DFT results

tetragonal ScZr$_{2}$MgN (P4/mmm, tetragonal), +0.8% biaxial strain in the (001) plane | r2SCAN (remark: without LO-TO splitting) | highest optical phonon frequency at Γ: 522 cm^-1
PTeS2 (P1) | evGW@r2SCAN | calculated bandgap energy: 2.11 eV
La6Sb2AsTe3 (C2/m) | r2SCAN | formation energy from the elements: -1.76 eV atom⁻¹
cubic Ru$_{3}$Ga (Fm-3m, cubic) | LDA | formation energy from the elements: 0.15 eV atom⁻¹
cubic ZrIrAgIn (F-43m, cubic) | HSE06 | frequency of the lowest Γ-point optical mode (negative values denote imaginary frequencies): 69.23 cm^-1
Ba2SrRuS6 (R-3) | SCAN+rVV10 (remark: not the ground state) | average DOS within approximately ±0.2 eV of the Fermi level: 0.554 states/eV per atom | spin polarisation of the electronic states near the Fermi level: -66.91 % | largest local spin magnetic moment μ$_{spin}$: 1.706 μB
tetragonal LaInN (P4/nmm, tetragonal) | MACE-MPA-0 (machine-learned potential) | B$_{0}$: 35 GPa
TiNbW2N4 (Pmm2) | MACE-MPA-0 (machine-learned potential) | atomic volume: 10.0 Å³/atom
tetragonal Cu$_{3}$AgCl$_{4}$ (I-42m, tetragonal), -1.6% biaxial strain in the (001) plane | HSE06 | atomic volume: 21.7 Å³/atom
trigonal NaLiTiF$_{6}$ (P312, trigonal) | PBEsol (remark: without LO-TO splitting) | highest optical phonon frequency at Γ: 589 cm^-1
orthorhombic BaPtAu$_{4}$ (Cmmm, orthorhombic), at 4 GPa | SCAN+rVV10 | average DOS within approximately ±0.2 eV of the Fermi level: 0.263 states/eV per atom
tetragonal TiSnS$_{4}$ (I-4, tetragonal) | HSE06 | calculated bandgap energy: 1.95 eV
KSrRhH6 (F-43m) | PBEsol | B$_{0}$: 36 GPa
orthorhombic TiIr (Pnma, orthorhombic) | r2SCAN+rVV10 | average DOS within approximately ±0.2 eV of the Fermi level: 0.797 states/eV per atom
PdSe2F (C2221), +3% uniaxial strain along [100] | r2SCAN | frequency of the lowest Γ-point optical mode (negative values denote imaginary frequencies): 62.35 cm^-1
monoclinic ordered ScSi$_{0.75}$Ge$_{0.25}$ (Cm, monoclinic) | PET-OMAD-S (machine-learned potential) | atomic volume: 17.8 Å³/atom
orthorhombic HfTaCN (Pmma, orthorhombic), on the lattice of HfZrCN | HISS | average DOS within approximately ±0.2 eV of the Fermi level: 0.161 states/eV per atom
orthorhombic Ag$_{2}$In (Cmcm, orthorhombic), +1.5% biaxial strain in the (001) plane | HSE06 (remark: doubtful) | E(ε) − E(0): 2.883 meV per atom
rhombohedral CaMn$_{3}$O$_{6}$ (R3, rhombohedral) | r2SCAN | atomic volume: 10.7 Å³/atom [expt.: CaMn3O6 (P21/c): volume = 10.85 Å³/atom (diffraction)]
trigonal ZrFe$_{5}$O$_{3}$ (P31m, trigonal), on the lattice of ZrTi5O3 | PBEsol (remark: without LO-TO splitting) | highest optical phonon frequency at Γ: 558 cm^-1
Sc2BN3 (C2/m) | r2SCAN | atomic volume: 10.8 Å³/atom
C11b Ti$_{2}$Pd | PBEsol | bulk resistivity at room temperature: 14.9 uOhm cm
triclinic Cd$_{2}$Zn$_{4}$Se$_{4}$STe (P1, triclinic) | PET-MAD-S 1.6 (machine-learned potential) (remark: without LO-TO splitting) | highest optical phonon frequency at Γ: 296 cm^-1
tetragonal PtCuAgZn (P4mm, tetragonal) | HSE06 | Θ$_{D}$ (elastic): 262.3 K